Computed values

NbCuGe [P4/nmm] / r2SCAN meta-GGA / formation energy from the elements -0.34 eV per atom
MnFeGa(0 0 1) surface [Pnma, orthorhombic] / r2SCAN meta-GGA / surface energy per unit area 1.67 J m-2
Ca4AsBr5 [Cmmm, orthorhombic] / r2SCAN meta-GGA / crystal density 3.41 g cm⁻³ / E_compound − E_competing phases 20 meV atom⁻¹ / cohesive energy 3.90 eV per atom
Ti2Ge3 [Cmce], (010) surface / r2SCAN meta-GGA / work function φ 4.49 eV
Li2SnV3O8 [Cc, monoclinic] / r²SCAN+U+rVV10 / formation energy from the elements -2.38 eV per atom
ZnAlON [Pmn21, orthorhombic] / r2SCAN meta-GGA / crystal density 4.63 g cm⁻³ / E_compound − E_competing phases -7 meV atom⁻¹ / cohesive energy 4.86 eV per atom
Sc2Ti3Si4(3 0 -2) surface [P21/c, monoclinic] / r2SCAN meta-GGA / surface energy per unit area 1.96 J m-2
Mn3Ga2Al2 [C2/m] / r2SCAN meta-GGA / volume 14.1 Å^3/atom
Ho4PtGa12 [Im-3m, cubic] / r2SCAN meta-GGA (remark: 4f moments left out) / net magnetization 0.00 Bohr magnetons per atom
chalcopyrite CuGaTe2 / the relaxation of a second structure type (r²SCAN+rVV10) / uncorrected DFT energy gap of the phase isostructural with α-NaFeO2 0.00 eV
CaAgF5(-1 1 3) surface [P-1, triclinic] / r2SCAN meta-GGA / surface energy per unit area 0.36 J m-2
(SOF3)(PF6) [Pnma, orthorhombic] / HSE06 hybrid DFT / theoretical smallest valence-to-conduction band separation at the same k-point 7.31 eV
Sc2Ni3Ga5(1 1 1) surface [Cmc21, orthorhombic], spin-paired calculation / r2SCAN meta-GGA / surface energy per unit area 1.54 J m-2
Bi2ClF5 [Immm, orthorhombic] / an optimally tuned hybrid (PBE-based, with a spin-orbit correction) / theoretical band gap indirectness (E_dir − Eg) from the optimally tuned hybrid 0.04 eV
C15 ThRu2, spin-paired calculation / r2SCAN meta-GGA / shear modulus of elasticity 8.6 GPa / Young's modulus of elasticity 25.3 GPa
alpha-Ga2O3 [R-3c], (10-17) surface / r2SCAN meta-GGA / surface energy per unit area 1.49 J m-2
Li5SbO5(1 1 0) surface [C2/m, monoclinic] / r2SCAN meta-GGA / surface energy per unit area 0.95 J m-2
Re2C(10-11) surface [P63/mmc, hexagonal] / r2SCAN meta-GGA / work function φ 5.07 eV
Sr2Mg2P3 [C2/m, monoclinic] / r2SCAN meta-GGA / net magnetization 0.00 Bohr magnetons per atom
Bi2Cu5B4O14 [P-1, triclinic] / r²SCAN+U / bulk elastic modulus 67 GPa
SrMg2As2 [P-3m1, trigonal] / HSE06 hybrid DFT / theoretical band-gap energy 1.95 eV
Mn3CoGe4 [R3, rhombohedral], double counting: fixed, bands: r2scan, kelvin: 600 / r²SCAN+DMFT at 600 K with a fixed double counting, paramagnetic / band gap of the paramagnetic state from DMFT 0.0 eV / long-time local moment from DMFT 1.43 μB / highest DMFT-calculated instantaneous local moment along the quantization axis 2.39 μB
Sc3CS2 [Immm, orthorhombic] / r2SCAN meta-GGA / volume 16.1 Å^3/atom
Ti4Ni2As3 [Amm2] / PBEsol+DMFT at 600 K with a fixed double counting / percentage of magnetic-ion-derived states at the poorer edge of the DMFT gap Eg, reported as 0 if Eg is zero or set by a wide band 0.00 %
Ti3MoIr2 [Cmmm, orthorhombic] / r2SCAN meta-GGA / shear modulus of elasticity 108 GPa / Young's modulus of elasticity 279 GPa
MgAgAs-type TiPtGe / G0W0@r²SCAN (with r²SCAN's spin-orbit coupling added) / theoretical Eg,dir − Eg (G0W0+SOC) 0.94 eV
wurtsalt ZnZrN2 [P3m1, trigonal] / r²SCAN+rVV10 / formation energy from the elements -1.18 eV per atom
Li3Ca2SbO6 [C2/m, monoclinic] / r2SCAN meta-GGA / shear modulus of elasticity 46 GPa / Young's modulus of elasticity 116 GPa
Cu2B2Te3S(1 1 -1) surface [C2, monoclinic] / r2SCAN meta-GGA / surface energy per unit area 0.26 J m-2
LaAlSi2 [P-3m1, trigonal] / r2SCAN meta-GGA / volume 21.8 Å^3/atom [experiment: volume = 21.80 Å³/atom (diffraction)]
TiRe2 [I4/mmm, tetragonal] / r2SCAN meta-GGA / crystal density 15.63 g cm⁻³ / E_compound − E_competing phases 14 meV atom⁻¹ / cohesive energy 6.98 eV per atom / D(EF) 0.51 per eV per atom
MnAs2O6 [P-31m, trigonal] / the RPA on the spins' coupling (on r²SCAN+U's orbitals) (remark: too small to rank the orders) / energy of antiparallel relative to parallel spins in the random phase approximation -3 meV per magnetic atom